| Crystal | Symmetry | System | experiment | Theory | Remark | Result |
|---|---|---|---|---|---|---|
| GeO6Si2 | C2 | N_O defect (site 1 of 3), 16.7% N | - | HSE | doubtful | calculated widest band gap in the vicinity of the Fermi level 2.891 eV |
| SnSiO4 | Cmmm | neutral O vacancy (4-fold site), under +1.5% of biaxial strain in the (010) plane ({110} on the underlying tetragonal axes), 24-atom cell | - | mBJ | - | calculated widest band gap in the vicinity of the Fermi level 2.917 eV; calculated energy separation between the highest filled and lowest empty states 2.917 eV |
| ordered CdS0.875Se0.125 | Cmmm | - | - | B3LYP | - | calculated widest band gap in the vicinity of the Fermi level 1.144 eV; calculated energy separation between the highest filled and lowest empty states 1.144 eV |
| AlBN2 | Pmc21 | - | - | TPSS | - | calculated widest band gap in the vicinity of the Fermi level 4.045 eV; calculated energy separation between the highest filled and lowest empty states 4.045 eV |
| CaF2 (calcium fluoride) | I4/mmm | neutral Cu_i defect, under +1% of biaxial strain in the (001) plane, 24-atom cell | undoped CaF2 (Fm-3m): band gap 12.5 eV | HSE06+D3(BJ) | doubtful | calculated widest band gap in the vicinity of the Fermi level 2.939 eV |
| ordered Cd0.2Zn0.8S | Cm | - | Cd0.2Zn0.8S (alloy, F-43m): band gap 3.25 eV (film, 190 nm, optical absorption) | HSE06@PBE | - | calculated widest band gap in the vicinity of the Fermi level 2.511 eV; calculated energy separation between the highest filled and lowest empty states 2.511 eV |
| GeO8Zr3 | I-42m | neutral Ge_Zr defect (8-fold site), 24-atom cell | - | PBE0@PBE | - | calculated widest band gap in the vicinity of the Fermi level 3.923 eV; calculated energy separation between the highest filled and lowest empty states 3.923 eV |
| ordered W0.5Mo0.5Se1.5Te0.5 | P3m1 | - | - | rev-vdW-DF2 | - | calculated widest band gap in the vicinity of the Fermi level 0.644 eV; calculated energy separation between the highest filled and lowest empty states 0.644 eV |
| wurtzite GaN | P63mc | neutral N-on-Ga antisite, 36-atom cell | undoped GaN (wurtzite, P63mc): band gap 3.42 eV (300 K) | HSE06@PBE | - | calculated widest band gap in the vicinity of the Fermi level 2.002 eV; calculated energy separation between the highest filled and lowest empty states 2.002 eV |
| B2NP | R3m | - | - | PBE0 | - | calculated widest band gap in the vicinity of the Fermi level 1.897 eV; calculated energy separation between the highest filled and lowest empty states 1.897 eV |
| BiSbTe3 | - | Sn_Sb defect in a sheet, 1 in 4 | - | HSE | - | calculated widest band gap in the vicinity of the Fermi level 0.760 eV; calculated energy separation between the highest filled and lowest empty states 0.000 eV |
| ordered In0.5Ga0.5N | P3m1 | - | In0.5Ga0.5N (alloy, wurtzite, P63mc): band gap 1.75 eV (film, 295 K, optical absorption) | HSE06+D3(BJ) | - | calculated widest band gap in the vicinity of the Fermi level 1.329 eV; calculated energy separation between the highest filled and lowest empty states 1.329 eV |
| cubic potassium hexafluorosilicate | - | neutral H_i defect, 36-atom cell | undoped K2SiF6 (Fm-3m): optical gap 9.6 eV (powder, 7.3 K, exciton peak in synchrotron VUV luminescence excitation spectrum) | PBE+D3(BJ) | - | calculated widest band gap in the vicinity of the Fermi level 4.187 eV; calculated energy separation between the highest filled and lowest empty states 4.187 eV |
| Mg2O3Zn | P-3m1 | - | - | PBE0 | - | calculated widest band gap in the vicinity of the Fermi level 5.704 eV; calculated energy separation between the highest filled and lowest empty states 5.704 eV |
| ZnO | Imm2 | neutral O interstitial, under -4.5% of biaxial strain in the (110) plane, 32-atom cell | undoped ZnO (P63mc): band gap 3.2 eV (bulk) | PBE0@PBE | - | calculated widest band gap in the vicinity of the Fermi level 3.345 eV; calculated energy separation between the highest filled and lowest empty states 3.345 eV |
| SiC (silicon carbide) | P3m1 | Mo_Si defect (site 2 of 5), 1 in 20 | undoped SiC (hexagonal, P63mc): band gap 3.26 eV | r²SCAN0 | doubtful: differences from other cells or methods may come from unequal k-meshes, smearings or other settings | calculated widest band gap in the vicinity of the Fermi level 1.942 eV; calculated energy separation between the highest filled and lowest empty states 1.942 eV; net μ_spin per cell 2 μ_B; maximum site-projected spin moment 1.592 μ_B |
| ordered Ta1.5Nb0.5O5 | Pm | - | - | HSE06@PBE | - | calculated widest band gap in the vicinity of the Fermi level 3.741 eV; calculated energy separation between the highest filled and lowest empty states 3.741 eV |
| ordered WSe1.5Te0.5 | P-1 | neutral Vac_Te defect, 24-atom cell | - | HSE06@PBE | - | calculated widest band gap in the vicinity of the Fermi level 1.023 eV; calculated energy separation between the highest filled and lowest empty states 1.023 eV |
| W2MoS5Se | - | neutral S-on-W antisite (next to 5 S and 1 Se) in a sheet, 27-atom cell | - | HSE06@PBE | - | calculated widest band gap in the vicinity of the Fermi level 0.540 eV; calculated energy separation between the highest filled and lowest empty states 0.540 eV |
| ordered Mg0.5Zn0.5O | Amm2 | neutral Vac_O defect (site 6 of 6), 24-atom cell | Mg0.5Zn0.5O (alloy): band gap 4.5 eV (film, metastable solid solution) | HSE06@PBE | - | calculated widest band gap in the vicinity of the Fermi level 2.291 eV; calculated energy separation between the highest filled and lowest empty states 2.291 eV |
| ordered Hf0.25Zr0.75O2 | Pmm2 | Sn_Zr defect (site 1 of 2), 1 in 6 | - | PBE0@PBE | - | calculated widest band gap in the vicinity of the Fermi level 6.470 eV; calculated energy separation between the highest filled and lowest empty states 6.470 eV |
| ordered Sn1.5Si1.5N4 | Pm | - | - | GGA-PBEsol | - | calculated widest band gap in the vicinity of the Fermi level 1.440 eV; calculated energy separation between the highest filled and lowest empty states 1.440 eV |
| NaReO4 | C2/c | neutral Na vacancy, 24-atom cell | - | HSEsol | - | calculated widest band gap in the vicinity of the Fermi level 4.368 eV; calculated energy separation between the highest filled and lowest empty states 0.000 eV; net μ_spin per cell 1 μ_B; maximum site-projected spin moment 0.148 μ_B |
| KLaO6Ti2 | P4/mmm | - | - | optB88-vdW | - | calculated widest band gap in the vicinity of the Fermi level 1.931 eV; calculated energy separation between the highest filled and lowest empty states 1.931 eV |
| GeN4Si2 | Imma | C_N defect (next to 1 Ge and 3 Si), 1 in 16 | - | HSE | - | calculated widest band gap in the vicinity of the Fermi level 1.515 eV; calculated energy separation between the highest filled and lowest empty states 0.000 eV; net μ_spin per cell 1 μ_B; maximum site-projected spin moment 0.321 μ_B |
| ordered PbSe0.2Te0.8 | I4/mmm | - | - | PBEsol0 | - | calculated widest band gap in the vicinity of the Fermi level 1.374 eV; calculated energy separation between the highest filled and lowest empty states 1.374 eV |
| Pb2WO5 | C2/m | Ta substituting for W, 1 in 4 | Pb2WO5 (C2/m): optical gap 3.9 eV (at an unstated temperature, by ultraviolet and visible reflectance, on a powder) | r²SCAN | - | calculated widest band gap in the vicinity of the Fermi level 3.268 eV; calculated energy separation between the highest filled and lowest empty states 0.000 eV |
| rhombohedral AlBiO3 | R3c | - | - | HSE06@PBE | - | calculated widest band gap in the vicinity of the Fermi level 4.049 eV; calculated energy separation between the highest filled and lowest empty states 4.049 eV |
| MgZn2Te3 | Cm | neutral Te vacancy (site 1 of 6), 36-atom cell | - | rev-vdW-DF2 | - | calculated widest band gap in the vicinity of the Fermi level 1.373 eV; calculated energy separation between the highest filled and lowest empty states 1.373 eV |
| Li3As (lithium arsenide) | Fm-3m | neutral Vac_Li defect (next to 8 Li), 64-atom cell | - | HSEsol | - | calculated widest band gap in the vicinity of the Fermi level 1.480 eV; calculated energy separation between the highest filled and lowest empty states 0.000 eV; maximum site-projected spin moment 0.036 μ_B |
| Bi2FeLaO6 | R3 | neutral Fe_Bi defect (site 1 of 2), 30-atom cell | - | GGA-PBEsol | doubtful | calculated widest band gap in the vicinity of the Fermi level 0.449 eV; calculated energy separation between the highest filled and lowest empty states 0.449 eV |
| Bi4GeTe7 | P-3m1 | - | band gap 0.21 eV (electrical resistivity) | rVV10 | - | calculated widest band gap in the vicinity of the Fermi level 0.392 eV; calculated energy separation between the highest filled and lowest empty states 0.392 eV |